DFT results

Measurements on SnCdP2 (I-42d) find a Debye temperature of 264 K (chalcopyrite). r²SCAN+rVV10 predicts that chalcopyrite SnCdP₂ has a longitudinal acoustic velocity (v_L) of 4.75 km s⁻¹, a shear-wave speed of 2.54 km s⁻¹ and a θ_D of 285 K.
As measured, TlBr (Pm-3m) has a longitudinal speed of sound of 2.133 km/s (CsCl type, single crystal, 293 K, Hill average of single-crystal constants, ultrasonic pulse), a transverse speed of sound of 1.096 km/s (CsCl type, single crystal, 298 K, Hill average of single-crystal constants, ultrasonic pulse) and a Debye temperature of 115.6 K (CsCl type, single crystal, 298 K, from elastic constants, Hill average of single-crystal constants, ultrasonic pulse). revTPSS predicts that B2 TlBr has a longitudinal acoustic velocity (v_L) of 2.28 km s⁻¹, a shear-wave speed of 1.24 km s⁻¹ and a θ_D of 131 K.
As measured, FeTi (Pm-3m) has a Debye temperature of 529 K (CsCl type, Mossbauer lattice temperature from 78-295 K slope, bare Fe atom mass assumed, 57Fe Mossbauer recoil-free fraction). rVV10 predicts that B2 FeTi has a longitudinal acoustic velocity (v_L) of 7.06 km s⁻¹, a shear-wave speed of 3.90 km s⁻¹ and a θ_D of 546 K.
When HfN (Fm-3m) is measured, the Debye temperature is 291 K (NaCl type, 298 K, diffraction, X-ray Debye-Waller factors). r²SCAN predicts that rock-salt HfN (Fm-3m) has a longitudinal acoustic velocity (v_L) of 6.04 km s⁻¹, a shear-wave speed of 3.45 km s⁻¹ and a θ_D of 499 K.
Experiment gives W (Im-3m) a longitudinal speed of sound of 5220 m/s (298 K, annealed), a transverse speed of sound of 2887 m/s, or 2.887 km/s (293 K, annealed) and a Debye temperature of 400 K (low-temperature value). MS2 predicts that W (#229) has a longitudinal acoustic velocity (v_L) of 5.30 km s⁻¹, a shear-wave speed of 2.88 km s⁻¹ and a θ_D of 383 K.
Measurements on NiMnSb (F-43m) find a Debye temperature of 312 K (bulk value, inelastic neutron scattering). optB88-vdW predicts that C1b NiMnSb has a longitudinal acoustic velocity (v_L) of 4.80 km s⁻¹, a shear-wave speed of 2.50 km s⁻¹ and a θ_D of 323 K.
When NdGaO3 (Pnma) is measured, the Debye temperature is 514.2 K (77 K, from elastic constants, ultrasonic elastic constants). r²SCAN+D4 gives NdGaO3 (Pnma) a longitudinal acoustic velocity (v_L) of 6.43 km s⁻¹, a shear-wave speed of 3.48 km s⁻¹ and a θ_D of 511 K.
When CaO (Fm-3m) is measured, the longitudinal speed of sound is 7.945 km/s (lime, polycrystal, 298 K, 98% dense, ultrasonic interferometry), the transverse speed of sound is 4.92 km/s (298 K) and the Debye temperature is 680 K. AM05 predicts that rock-salt CaO has a longitudinal acoustic velocity (v_L) of 7.94 km s⁻¹, a shear-wave speed of 4.79 km s⁻¹ and a θ_D of 660 K.
As measured, AuSrSi3 (I4mm) has a Debye temperature of 410 K (BaNiSn3 type, polycrystal, calorimetric, specific heat). PBE+D3 gives AuSrSi₃ (#107) a longitudinal acoustic velocity (v_L) of 4.83 km s⁻¹, a shear-wave speed of 2.62 km s⁻¹ and a θ_D of 325 K.
When ReB2 (P63/mmc) is measured, the Debye temperature is 738 K (polycrystal, 300 K, from elastic constants, resonant ultrasound spectroscopy). MS2 gives hexagonal ReB₂ (#194) a longitudinal acoustic velocity (v_L) of 7.65 km s⁻¹, a shear-wave speed of 4.77 km s⁻¹ and a θ_D of 748 K.
Experiment gives Nb3Ge (Pm-3n) a longitudinal speed of sound of 5.78 km/s (300 K), a transverse speed of sound of 2.9 km/s (300 K) and a Debye temperature of 302 K. r²SCAN+D4 gives A15 Nb3Ge (Pm-3n) a longitudinal acoustic velocity (v_L) of 5.61 km s⁻¹, a shear-wave speed of 2.73 km s⁻¹ and a θ_D of 355 K.
Experiment gives FeSe (P4/nmm) a Debye temperature of 223 K (in the orthorhombic phase below about 90 K, from the low-temperature heat capacity, on a single crystal). LDA predicts that β-FeSe (#129) has a longitudinal acoustic velocity (v_L) of 3.50 km s⁻¹, a shear-wave speed of 2.01 km s⁻¹ and a θ_D of 225 K.
As measured, TlInTe2 (I4/mcm) has a Debye temperature of 148 K (TlSe type). optB86b-vdW predicts that tetragonal TlInTe2 (I4/mcm) has a longitudinal acoustic velocity (v_L) of 2.49 km s⁻¹, a shear-wave speed of 1.43 km s⁻¹ and a θ_D of 147 K.
In experiments on Lu (P63/mmc), the longitudinal speed of sound is 2.765 km/s (293 K), the transverse speed of sound is 1.574 km/s (293 K) and the Debye temperature is 183 K (calorimetric, limit T to 0 K). revPBE predicts that hcp Lu has a longitudinal acoustic velocity (v_L) of 2.94 km s⁻¹, a shear-wave speed of 1.76 km s⁻¹ and a θ_D of 186 K.
As measured, YB6 (Pm-3m) has a Debye temperature of 570 K (diffraction, x-ray). revTPSS predicts that YB₆ (#221) has a longitudinal acoustic velocity (v_L) of 8.73 km s⁻¹, a shear-wave speed of 4.67 km s⁻¹ and a θ_D of 659 K.
Experimentally, LuH2 (Fm-3m) has a Debye temperature of 361 K. vdW-DF2 predicts that fluorite-type LuH₂ (#225) has a longitudinal acoustic velocity (v_L) of 4.25 km s⁻¹, a shear-wave speed of 2.53 km s⁻¹ and a θ_D of 371 K.